First-principles data

TPSS gives beta-Sn (space group I41/amd) (-2.4% uniaxial strain along [100]) a V/N of 28 Å³ per atom. Experimentally, unstrained Sn (I41/amd) has a volume of 27.05 Å³/atom (diffraction). r²SCAN gives Al$_4$AsP$_2$Sb (space group R3m, no. 160) a V/N of 23 Å³ per atom. LDA gives AsSeSn$_2$ (space group R$\bar{3}$m, no. 166) a V/N of 24 Å³ per atom. r²SCAN gives ordered Hf$_{1.5}$Zr$_{0.5}$N (space group Amm2, no. 38) a V/N of 16 Å³ per atom.